Q: What does GFN1-xTB (tight binding) give for ordered Hf0.25Ti0.75O2 (No. 65) (biaxially strained by +4.5% in the (010) plane, cell otherwise fixed)?
A: The calculated direct band gap is 1.445 eV.

Q: What does GW (G₀W₀@PBEsol) give for AlGaO3 (No. 155)?
A: The calculated direct band gap is 6.496 eV.
As measured, AlGaO3 (alloy, R-3c) has a band gap of 6.45 eV (film, XPS energy-loss onset).